Calculated properties

formula & symmetry & case & observed & functional & remark & result \\
\hline
CaFeSi$_{2}$O$_{6}$ hedenbergite & - & - & bulk modulus = 117 GPa (monoclinic clinopyroxene, single crystal, 300 K, single-crystal XRD in diamond anvil cell) & r²SCAN+U & - & bulk modulus K 117 GPa \\
orthorhombic Li$_{2}$Cu$_{7}$Zn$_{3}$ intermetallic & Fmmm, no. 69 & - & - & r2SCAN meta-GGA & - & bulk modulus K 112 GPa \\
AuSn5As4 & I4/mmm & (112) surface & - & r2SCAN meta-GGA & - & surface energy γ 0.43 J m⁻² \\
tetragonal BaCdBi$_{2}$ intermetallic & I4/mmm, no. 139 & - & density = 8.27 g/cm³ (SrZnBi2 type, single crystal, X-ray density, X-ray diffraction) & r2SCAN meta-GGA & - & calculated density 8.07 g/cm^3; energy above the lowest-energy combination of other phases -13 meV per atom; cohesive energy 2.58 eV/atom; total DOS at the Fermi energy 0.15 per eV per atom \\
MgGeN2 & I-42d & - & - & r²SCAN+rVV10 & - & net magnetic moment μ 0.00 μB/atom \\
B2 MgTl & Pm-3m & - & - & r2SCAN meta-GGA & - & net magnetic moment μ 0.00 μB/atom \\
orthorhombic V$_{2}$Mn$_{3}$Al intermetallic & Cmmm, no. 65 & - & - & r2SCAN meta-GGA & - & avg. imaginary dielectric constant from band-to-band transitions (800–2500 nm) 23.7; mean absorption cross section per unit volume of a small sphere in water at wavelengths from 700 to 1350 nm 5.3 μm² per μm³; mean absorption cross section per unit volume of a small sphere in water at wavelengths from 400 to 700 nm 10.9 μm² per μm³ \\
Ba2SrY2Cu2PtO10 & C2/m & temperature: 300 & - & Boltzmann equation in the hybrid HSE06 & - & mean frequency-normalised phonon linewidth at 300 K from HSE06 Boltzmann transport 2.31 %; κ$_{C}$/(κ$_{P}$ + κ$_{C}$) at 300 K (phonon BTE, HSE06) 13.36 % \\
rhombohedral scandium copper phosphide (Sc$_{2}$Cu$_{2}$P$_{3}$) & R-3m, no. 166 & - & - & r²SCAN, from the Fermi surface & - & mean intraband plasma frequency 3.19 eV \\
monoclinic lanthanum telluride (La$_{5}$Te$_{7}$) & C2/m, no. 12 & - & - & r2SCAN meta-GGA & - & width of the transparency window above the lowest plasmon 0.46 eV; hyperbolic bandwidth 0.29 eV; chroma √(a*² + b*²) 9; color coordinate L* 61; redness (a*) -1; CIELAB yellow-blue coordinate b* -9 \\
orthorhombic indium gallium phosphide (InGa$_{2}$P$_{3}$) & Imm2, no. 44 & - & - & evGW0 from r²SCAN & - & minimum direct band gap (evGW0) 2.29 eV \\
trigonal barium aluminosilicate (BaAl$_{2}$Si$_{2}$O$_{8}$) & P-3, no. 147 & (0001) slab & - & r2SCAN meta-GGA & may be polar & surface energy γ 2.13 J m⁻² \\
monoclinic Fe$_{2}$Al$_{9}$ intermetallic & P2$_{1}$/c, no. 14 & - & - & r2SCAN meta-GGA & the magnetic order is undecided & net magnetic moment μ 0.08 μB/atom \\
orthorhombic praseodymium gallium germanide (Pr$_{2}$Ga$_{2}$Ge) & Immm, no. 71 & (130) slab & - & r2SCAN meta-GGA & - & surface energy γ 0.78 J m⁻² \\
triclinic AgCu$_{6}$VMo$_{5}$O$_{24}$ & P1, no. 1 & gap: HSE06, wavelength: 589, thickness: 30 & - & r²SCAN+U with independent particles and HSE06's gap, at long wavelengths & - & long-wavelength refractive index (IPA) 2.12; long-wavelength birefringence in the independent-particle approximation 0.087 \\
tetragonal silver copper tantalum telluride (AgCu$_{2}$TaTe$_{4}$) & I-4, no. 82 & without spin polarization & - & r²SCAN+rVV10 & - & enthalpy of formation -0.07 eV/atom \\
copper molybdate-III & P-1, no. 2 & - & - & r2SCAN meta-GGA & - & largest site-resolved magnetic moment 0.65 μB; spontaneous magnetization 0.00 T; energy of the lowest non-ferromagnetic order relative to the ferromagnetic state -22 meV per magnetic atom \\
tetragonal CaB$_{2}$C$_{2}$ & I4/mcm, no. 140 & - & - & r²SCAN+rVV10 & - & shear modulus of elasticity 105 GPa; Young's modulus E 254 GPa \\
RbNa2TaO4 & I-42m & - & - & r2SCAN meta-GGA & - & calculated density 4.66 g/cm^3; energy above the lowest-energy combination of other phases 35 meV per atom; cohesive energy 5.23 eV/atom \\
monoclinic sodium zinc oxide (Na$_{2}$ZnO$_{2}$) & P2$_{1}$/c, no. 14 & - & - & AMSET without the carriers' screening of phonons (r²SCAN's bands fitted to HSE06's, with spin-orbit coupling) & - & AMSET-calculated electron mobility μ$_{e}$ at 600 K 17 cm² V⁻¹ s⁻¹; maximum n-type power factor at 600 K (AMSET) 1.6 μW/(cm K²); AMSET-predicted Seebeck coefficient α at 600 K for 10¹⁹ cm⁻³ electron doping -233 μV K⁻¹; peak dimensionless figure of merit for electron carriers at 600 K with an assumed phonon thermal conductivity κ$_{ph}$ 0.09; AMSET electron mobility along the second-best axis at 600 K 17 cm² V⁻¹ s⁻¹; polar optical phonon scattering rate of electrons in the pure crystal at 600 K 289.0 per ps \\
BaZnSi & P63/mmc & - & - & r2SCAN meta-GGA & - & calculated density 4.76 g/cm^3; energy above the lowest-energy combination of other phases -31 meV per atom; cohesive energy 3.19 eV/atom; total DOS at the Fermi energy 0.20 per eV per atom \\
cubic yttrium copper chromium oxide (YCu$_{3}$Cr$_{4}$O$_{12}$) & Im-3, no. 204 & - & - & r²SCAN+U & - & calculated density 5.90 g/cm^3; energy above the lowest-energy combination of other phases -18 meV per atom \\
orthorhombic NaMnAsO$_{4}$ & Pnma, no. 62 & - & - & r²SCAN+U & - & phonon mean free path at 50% cumulative lattice thermal conductivity at 300 K (BTE, r2SCAN+U) 18.9 nm; four-phonon scattering fraction for heat-carrying modes at 300 K from the Boltzmann transport equation with r2SCAN+U 9.6 % \\
tetragonal cadmium scandium sulfide (CdSc$_{8}$S$_{4}$) & I4/m, no. 87 & - & - & linear response in PBEsol & - & EPC constant λ 0.39 \\